Calculated properties

Compound; Space group; Case; experiment; Functional; Remark; Result
Ba2SnPbO6; P4/mmm; at 5 GPa; -; PBEsol; -; "a 4.162 Å; cell parameter along the c axis 8.334 Å; density 8.011 g/cm³; mean nearest-neighbour distance 2.229 Å; shortest Ba nearest-neighbour distance 2.913 Å; first-shell Ba bond distance (max.) 2.977 Å"
Li3Ni3TeO8; R-3m; (0001) plane strained biaxially by -0.8%; -; PBEsol; -; "a 5.865 Å; cell parameter along the c axis 14.61 Å; density 5.178 g/cm³; mean nearest-neighbour distance 1.982 Å; shortest Ni nearest-neighbour distance 1.960 Å; first-shell Ni bond distance (max.) 2.067 Å"
Pt5NiGe2Si2; Cm; (001) plane strained biaxially by -2%; -; LDA; -; "a 11.69 Å; b-axis lattice constant 3.261 Å; cell parameter along the c axis 7.502 Å; density 14.35 g/cm³; mean nearest-neighbour distance 2.420 Å; shortest Ni nearest-neighbour distance 2.364 Å"
Fe3O4; Fd-3m; -; a = 8.4 Å (spinel, 298 K), density 5.2 g/cm³ (magnetite, synthetic); PBEsol; not the ground state; "a 8.063 Å; density 5.868 g/cm³; mean nearest-neighbour distance 1.912 Å; shortest O nearest-neighbour distance 1.906 Å; first-shell O bond distance (max.) 1.927 Å"
SnHfSi2O8; Imm2; +0.8% biaxial strain in the (001) plane; -; r²SCAN; -; "a 6.395 Å; b-axis lattice constant 6.460 Å; cell parameter along the c axis 5.908 Å; density 6.550 g/cm³; mean nearest-neighbour distance 1.809 Å; shortest Hf nearest-neighbour distance 2.028 Å"
HfWTi2Si4; Pm; -; -; PBEsol; -; "a 4.993 Å; b-axis lattice constant 3.704 Å; cell parameter along the c axis 6.437 Å; density 7.959 g/cm³; mean nearest-neighbour distance 2.484 Å; β (conventional cell) 91.20 degrees"
tetragonal BaNi2As2; -; -; a = 4.144, c = 11.656 Å (single crystal, 250 K, single-crystal X-ray diffraction); PBEsol; -; "a 4.050 Å; cell parameter along the c axis 11.75 Å; density 6.968 g/cm³; mean nearest-neighbour distance 2.538 Å; shortest Ni nearest-neighbour distance 2.329 Å; first-shell Ni bond distance (max.) 2.329 Å"
Hf3ZrO8; Amm2; +0.8% biaxial strain in the (001) plane; -; PBE; -; "a 3.627 Å; b-axis lattice constant 7.250 Å; cell parameter along the c axis 10.45 Å; density 9.121 g/cm³; mean nearest-neighbour distance 2.074 Å; shortest O nearest-neighbour distance 2.069 Å"
MoAl5; P6322; -; "a = 4.912, c = 8.86 Å (diffraction); MoAl5 (phase not stated): density 3.981 g/cm³ (X-ray)"; r²SCAN; -; "a 4.868 Å; cell parameter along the c axis 8.829 Å; density 4.231 g/cm³; mean nearest-neighbour distance 2.737 Å"
HgZn5S6; P3m1; -; -; PBEsol; -; "a 3.835 Å; cell parameter along the c axis 19.01 Å; density 4.939 g/cm³; mean nearest-neighbour distance 2.332 Å"
NaLiFe2F6; Amm2; uniaxial strain ∥ [100]: -0.5%; -; PBEsol; -; "a 7.363 Å; b-axis lattice constant 2.837 Å; cell parameter along the c axis 10.19 Å; density 3.986 g/cm³; mean nearest-neighbour distance 2.070 Å; shortest F nearest-neighbour distance 2.025 Å"
LaCrO3; R-3c; -; "a = 5.53, c = 13.354 Å (diffraction); LaCrO3 (Pnma): density 6.65 g/cm³ (theoretical full density)"; PBEsol; -; "a 5.478 Å; cell parameter along the c axis 13.12 Å; density 6.981 g/cm³; mean nearest-neighbour distance 2.043 Å"
TaWSe2Te2; P-6m2; -; -; PBE+D3(BJ); -; "a 3.394 Å; cell parameter along the c axis 13.51 Å; density 9.585 g/cm³; mean nearest-neighbour distance 2.671 Å; shortest Te nearest-neighbour distance 2.783 Å; first-shell Te bond distance (max.) 2.783 Å"
BaPbHfZrO6; Pmmm; (001) plane strained biaxially by -1.5%; -; PBEsol; -; "a 4.090 Å; b-axis lattice constant 5.937 Å; cell parameter along the c axis 5.782 Å; density 8.400 g/cm³; mean nearest-neighbour distance 2.222 Å; shortest Pb nearest-neighbour distance 2.891 Å"
B2 PtMn; -; at 10 GPa; -; PBEsol; -; "a 3.025 Å; density 15.00 g/cm³; mean nearest-neighbour distance 2.620 Å; Pt-site bond length averaged over the 8 nearest neighbours 2.620 Å"
Sr2HfTiO6; I4/m; -; -; PBEsol; -; "a 5.601 Å; cell parameter along the c axis 8.042 Å; density 6.552 g/cm³; mean nearest-neighbour distance 2.098 Å"